Computed values

Calculations on β-GaN (+1.2% (110) biaxial strain) with GFN1-xTB (tight binding) (remark: without LO-TO splitting) yield a highest Γ-point phonon frequency of 405 cm-1. Experimentally, unstrained GaN (F-43m) has a highest zone-centre phonon of 552 cm⁻¹.
Calculations on HfNbTiN3 (space group Imm2) with SevenNet-0 (machine-learned potential) (remark: without LO-TO splitting) yield a highest Γ-point phonon frequency of 478 cm-1.